Simulation summary

## orthorhombic zirconium cobalt germanide (Zr₃Co₄Ge₄) (Immm)
DFT (r2SCAN) results
lowest optical phonon frequency at Γ (imaginary shown as negative): 98.00 cm⁻¹

## MgZn5Se6 (P3m1)
PET-OMAD-S (machine-learned potential) results
formation energy per atom: -0.75 eV per atom

## CaLa2PtN (P4/mmm)
rev-vdW-DF2 results
remark: doubtful: it includes the strain energy of another functional's geometry
formation energy per atom: -0.89 eV per atom

## CaZn2Ge2 (C2/m)
DFT (r2SCAN) results
electronic DOS in a window of about ±0.2 eV centered on the Fermi energy: 0.118 states/eV per atom
(ρλ)_avg over directions: 90.35 10⁻¹⁶ Ω m²

## trigonal scandium aluminum tungsten oxide (ScAlWO₆) (P3̄1c)
DFT-PBEsol results
lowest optical phonon frequency at Γ (imaginary shown as negative): 46.27 cm⁻¹
average electronic part of the relative permittivity: 5.395
n∞ (orientational average): 2.323
double refraction (ne − no): -0.240

## ZrO2 (P42/nmc), +2% uniaxial strain along [100]
PET-MAD-S 1.6+D3(BJ) (machine-learned potential) results
average volume per atom: 11.3 Å3/atom
measured: unstrained ZrO2 (P42/nmc): volume 11.16 Å³/atom (diffraction)

## tetragonal titanium platinum tin silicide (Ti₂Pt₂SnSi) (P4̄m2)
DFT-PBEsol results
Hill shear modulus: 67.59 GPa
VRH Young's modulus: 178.4 GPa
highest Gamma-point phonon wavenumber of the calculated cell: 340.4 cm⁻¹
ΔE_mix vs. F4̄3m TiPtSn and F4̄3m TiPtSi: 21.61 meV per atom
VRH Poisson's ratio: 0.320
longitudinal wave velocity of the polycrystalline aggregate: 5.118 km/s

## trigonal potassium strontium rhodium fluoride (KSrRhF₆) (P312), +1.5% (112̄0) biaxial strain, out-of-plane dimension fixed
DFT (LDA) results
computed direct band gap: 1.831 eV

## MgZrIrTl (F-43m)
DFT-PBEsol results
directionally averaged hole effective mass (harmonic mean): 0.492 m0
Hill shear modulus: 35.05 GPa
VRH Young's modulus: 96.96 GPa
C11: 150.1 GPa
C12: 132.5 GPa

## tetragonal Hf-Zr-Au compound HfZr₄Au (P4/mmm)
DFT-PBEsol results
electronic DOS in a window of about ±0.2 eV centered on the Fermi energy: 1.056 states/eV per atom
Hill shear modulus: 40.19 GPa
VRH Young's modulus: 107.7 GPa
C11: 168.8 GPa
C12: 58.76 GPa
C13: 102.5 GPa

## orthorhombic InSbS₃ (Cmc2₁)
r2SCAN+D3(BJ) results
remark: without LO-TO splitting
highest phonon wavenumber at q = 0 (without LO–TO splitting): 319 cm⁻¹

## Hf3SiO8 (Immm)
DD-r2SCANH results
computed direct band gap: 5.402 eV

## Cd5S4Se (Cm)
DFT (r2SCAN) results
remark: without LO-TO splitting
highest phonon wavenumber at q = 0 (without LO–TO splitting): 291 cm⁻¹

## monoclinic Ti₂N₂O (C2/m)
hybrid DFT (HSE06) results
computed band gap: 1.55 eV

## orthorhombic SnSrLi₂Te₂Se₂ (Fmm2)
DFT-PBEsol results
remark: doubtful
static εr: 13.7

## orthorhombic Cs₂SeF₂BrCl₃ (Fmm2)
r2SCAN+D3(BJ)-ATM results
average electronic part of the relative permittivity: 3.078
n∞ (orientational average): 1.754

## rhombohedral zinc hafnium oxide (ZnHfO₃) (R3̄)
DFT (r2SCAN) results
average volume per atom: 11.5 Å3/atom

## Ga2PSb (R3m), +2.4% biaxial strain in the (0001) plane
revPBE0+SOC results
computed direct band gap: 0.582 eV
strain energy: 12.47 meV per atom
average of the two in-plane principal stresses (tension taken as positive): 3.222 GPa

## Al5PAs2Sb2 (Imm2)
PET-OMat-S (machine-learned potential) results
lowest optical phonon frequency at Γ (imaginary shown as negative): 53.88 cm⁻¹

## TeSe2 (C2), -3% uniaxial strain along [010]
HSE06+D3 results
remark: doubtful: the cell may not be fully relaxed
unit-cell parameter a: 8.100 Å
lattice constant c: 5.229 Å
crystallographic density Dx: 5.277 g cm⁻³
average distance from each atom to its closest neighbor: 2.447 Å
minimum distance from Se to its nearest neighbors: 2.383 Å
average transverse strain: 0.687 %

## Pd2P (Fm-3m)
DFT-PBEsol results
C44: 47.57 GPa
VRH Poisson's ratio: 0.396
longitudinal wave velocity of the polycrystalline aggregate: 5.141 km/s
polycrystalline transverse sound velocity: 2.133 km/s
Debye temperature ΘD from the average sound velocity: 291.2 K

## SrLa2Te2F4 (I4/mmm)
r2SCAN+D3(BJ) results
remark: doubtful
static εr: 14.8

## monoclinic Cd₂AgCuBa₂S₅ (Cm), (001) biaxial strain, ε = +1.5%
GW (G₀W₀@r2SCAN) results
computed direct band gap: 1.806 eV

## CdHgZn3Te5 (Imm2)
DFT (r2SCAN) results
lowest optical phonon frequency at Γ (imaginary shown as negative): 24.27 cm⁻¹
mean phonon thermal conductivity κph at a temperature of 300 K: 2.294 W m⁻¹ K⁻¹
lattice thermal conductivity (κxx + κyy + κzz)/3 at 300 K with one isotope per element: 2.329 W m⁻¹ K⁻¹